Simulation summary

Formula	Space group	System	Functional	Remark	Result	expt.
ScAl2Ga3As6	P31m	-	LDA	-	cell volume per atom 23.1 Å3/atom	-
niobium tungsten telluride NbW₃Te₈	Pm	vanadium-for-Nb substitution, site fraction 1/4	PBE+D3(BJ)	-	N(E) within ~0.4 eV of E_F 0.314 states/eV per atom	-
intermetallic PtCu₄	-	(001)-oriented slab, around 13 Å thick, {110} surface in the parent cubic setting, substitutional Ag on the outermost Cu sites	PBE	-	N(E) within ~0.2 eV of E_F 0.414 states/eV per atom	-
magnesium zinc oxide MgZnO₂	P3m1	neutral Mg_Zn, supercell of 36 atoms	r2SCAN	-	theoretical largest gap near E_F 2.489 eV; theoretical energy of the lowest unoccupied state relative to the highest occupied state 2.489 eV	Mg0.5Zn0.5O (alloy): band gap 4.5 eV (film, metastable solid solution)
HfGeSi4N8	I-4	neutral Ge interstitial, 28-atom cell	PBEsol	-	largest displacement magnitude among host-lattice atoms 1.185 angstrom	-
Ga5P4Sb	Imm2	-	PBEsol	-	average electron effective mass 0.07 mₑ	-
calcium lead iodide CaPbI₄	P2/m	-	PET-MAD-S 1.6+D3(BJ) (machine-learned potential)	-	cell volume per atom 41.3 Å3/atom	-
intermetallic RuIr	P-3m1	-	MACE-MPA-0 (machine-learned potential)	-	cell volume per atom 14.1 Å3/atom	-
Co	Fm-3m	Ga substituting for Co, 1 in 27	PBE	-	unit-cell parameter a 3.526 angstrom; mean dopant–neighbour distance over the 12 closest atoms 2.541 angstrom; volume change per atom 0.637 %	-
HfSSe	P2₁/m	freestanding sheet, 2-layer stack	HSE06@PBE	-	theoretical electronic band gap 1.62 eV	-
ILiO₄	I4₁/a	freestanding sheet, 2-layer stack	HSE06@PBE	-	E_vac − E_VBM 9.66 eV	-
MnP-type GePd	Pnma	-	PBEsol	-	unit-cell parameter a 5.717 angstrom; b 3.568 angstrom; unit cell dimension c 6.205 angstrom; mass per unit volume 9.396 g/cc; average distance from each atom to its closest neighbor 2.484 angstrom; shortest interatomic distance 2.484 angstrom	a = 5.8, b = 3.5 Å (powder, X-ray diffraction, on the paper's own axes)
Al₁₀As₂P₅Sb₃	Pm	-	PBEsol	-	average electron effective mass 0.28 mₑ	-
GaAlAs2	P3m1	Sn substituting for Ga (site 3 of 3), 1 in 9	PBE	doubtful: it includes the strain energy of another functional's geometry	energy of substitution 1.22 eV	-
zinc telluride ZnTe	F-43m	(110)-oriented surface, 8.6 Å slab	PBEsol	-	average distance from each atom to its closest neighbor 2.588 angstrom; z_max − z_min of the slab's atomic positions 6.906 angstrom; shortest interatomic distance 2.580 angstrom	-
3R-MoTe₂	R3m	freestanding sheet, 2-layer stack	r2SCAN+rVV10	-	average distance from each atom to its closest neighbor 2.720 angstrom; vertical distance between the top and bottom atoms 10.72 angstrom; average interlayer spacing 7.137 angstrom	-
Sn3Ge6Se2S4Te3	Cm	-	GLLB-SC	-	theoretical electronic band gap 0.76 eV	-
InSSbTe₂	R3m	-	PET-OMat-S+D3(BJ) (machine-learned potential)	doubtful: the cell is unstable against strain in DFT	compression modulus 40 GPa	-
yttrium rhodium silicide YRh₂Si₂	I4/mmm	(100)-oriented surface, 8.0 Å slab	r2SCAN	doubtful	N(E) within ~0.2 eV of E_F 0.543 states/eV per atom	-
(110) intermetallic CoNiAl₂ surface	P4/mmm	8.2 Å slab	PBE	-	work function φ 4.80 eV	-
CdI2-type Cl₂Mg	-	neutral Liᵢ, biaxially strained by +1% in the (0001) plane, supercell of 27 atoms, magnesium-rich	PBEsol	doubtful: it includes the strain energy of another functional's geometry	E_form 1.05 eV	-
intermetallic Co₃Ir	Pm-3m	-	PBEsol	doubtful	mixing enthalpy (reference states: Ir and Co, both in space group Fm-3m) 29.99 meV/atom	-
TaAs	I41md	(100) surface, 6.9 Å film	LAK	-	E_vac − E_CBM 4.82 eV	-
ringwoodite (Mg₂O₄Si)	-	-	PBEsol	-	cell volume per atom 9.4 Å3/atom	volume 9.36 Å³/atom (diffraction)